Computed values

Within PBEsol, TiVP (P$\bar{6}$2m) is found to have a volume of 13.2 Å³ per atom. ordered GaP$_{0.25}$As$_{0.25}$Sb$_{0.5}$ (Pmm2) was studied in vdW-DF3-opt2, where its volume equals 25.3 Å³ per atom. Zn7P (Fm-3m) was studied in PET-MAD-S 1.6 (machine-learned potential), where its volume equals 14.3 Å³ per atom. Within PBEsol, Ca$_{2}$MgTeO$_{6}$ (C2/m) is found to have a volume of 11.7 Å³ per atom. Within LDA, Hf3Se2 (I4/mmm) (+1.5% uniaxial strain along [110]) is found to have a volume of 20.1 Å³ per atom. ordered Cs$_{0.5}$Na$_{0.5}$ZnSb (P$\bar{3}$m1) was studied in PBEsol, where its volume equals 29.7 Å³ per atom. Within LDA, MgLu$_{3}$N (Pm$\bar{3}$m) is found to have a volume of 19.8 Å³ per atom. Experiment gives BCl (P42/nmc) at ambient pressure a volume of 22.29 Å³/atom (diffraction). Within PET-OMat-S+D3(BJ) (machine-learned potential), BCl (P42/nmc) (at 1.5 GPa) is found to have a volume of 19.2 Å³ per atom. Y2C3N6 (C2/m) was studied in PET-MAD-S 1.6 (machine-learned potential), where its volume equals 12.8 Å³ per atom. marcasite-type RuN$_{2}$ (at 3 GPa) was studied in optB88-vdW, where its volume equals 9.0 Å³ per atom. Within HISS, Re$_{3}$Ga (Fm$\bar{3}$m) is found to have a volume of 14.2 Å³ per atom. ordered Ga$_{0.375}$Al$_{0.625}$ (Cmmm) was studied in LDA, where its volume equals 16.3 Å³ per atom. Within WC, ordered CsLaS$_{0.5}$Se$_{1.5}$ (P3m1) (+0.75% (0001) biaxial strain) is found to have a volume of 34.4 Å³ per atom. Within HSE06, Mn$_{2}$Ge (P6$_{3}$/mmc) (remark: doubtful) is found to have a volume of 16.6 Å³ per atom. Hf$_{3}$Te (Pm$\bar{3}$m) was studied in LDA, where its volume equals 20.1 Å³ per atom. InSn$_{2}$ (I4/mmm) was studied in AM05 (remark: doubtful: it relaxed to a cell whose proportions differ from the given one's by over 8%), where its volume equals 26.7 Å³ per atom. ordered Mo$_{0.5}$W$_{0.5}$V$_{4}$ (P$\bar{1}$) was studied in SG4, where its volume equals 13.5 Å³ per atom. Measurements on Ni2B (I4/mcm) at ambient pressure find a volume of 8.82 Å³/atom (diffraction). Ni$_{2}$B (I4/mcm) (at 6 GPa) was studied in LDA, where its volume equals 8.1 Å³ per atom. AuGeAs2 (C2/m) was studied in HISS+SOC, where its volume equals 20.0 Å³ per atom. Li$_{5}$PS (P4/mmm) was studied in MACE-MPA-0 (machine-learned potential), where its volume equals 14.4 Å³ per atom. Measurements on Ba2BiSbO6 (R-3) find a volume of 15.66 Å³/atom (diffraction). Within PBEsol, Ba$_{2}$BiSbO$_{6}$ (R$\bar{3}$) is found to have a volume of 15.6 Å³ per atom. Experiment gives unstrained WN (P-6m2) a volume of 10.23 Å³/atom (diffraction). Within HSE06, WN (Pm$\bar{3}$m) (+1% (001) biaxial strain) is found to have a volume of 11.5 Å³ per atom. Within MS0, ScZr$_{4}$Cu (P4/mmm) is found to have a volume of 21.4 Å³ per atom. Ta$_{5}$Cu (Cmmm) was studied in r2SCAN, where its volume equals 17.0 Å³ per atom. Within vdW-DF2, Ca2VI6 (P-31m) is found to have a volume of 41.2 Å³ per atom. Hf3SiO8 (Immm) was studied in PET-OMAD-S (machine-learned potential), where its volume equals 11.2 Å³ per atom. ZrTi3Te8 (R-3m) (-1.5% uniaxial strain along [1-100]) was studied in r²SCAN+D3(BJ), where its volume equals 28.8 Å³ per atom. Within LDA, ScAlPAs (R3m) (+0.5% (11$\bar{2}$0) biaxial strain) is found to have a volume of 23.6 Å³ per atom. Pt2PdAl (Fmmm) was studied in HSE03, where its volume equals 14.6 Å³ per atom. Ta$_{3}$ZrTi$_{2}$N$_{6}$ (P4/mmm) was studied in PET-OMat-S (machine-learned potential), where its volume equals 10.7 Å³ per atom. InAl$_{3}$N$_{3}$As (P3m1) was studied in optB88-vdW, where its volume equals 14.9 Å³ per atom. hexagonal Ni$_{3}$In was studied in PBEsol, where its volume equals 12.5 Å³ per atom.